When NaLi2N3O6 in Imm2 is calculated with DFT-PBEsol, the computed electronic band gap is 2.14 eV. We ran DFT (r2SCAN) on V(Ti)⁰ in ordered Zr₀.₂Ti₀.₈N in I4/m (30-atom cell, μi = μi(pure element)) and found that its formation enthalpy is 2.68 eV. We ran PBE+D3(BJ) on Sb₂S₃ in C2/m and found that its volume per atom is 23.6 A^3/atom. Measurements on Sb2S3 (Pnma) find a volume of 24.37 Å³/atom (diffraction). We ran DFT (r2SCAN) on a neutral Cd-on-Cu antisite in Cu2CdTiS4 in I-42m (32-atom cell, from the pure elements) (remark: doubtful: it includes the strain energy of another functional's geometry) and found that its formation enthalpy is 0.52 eV.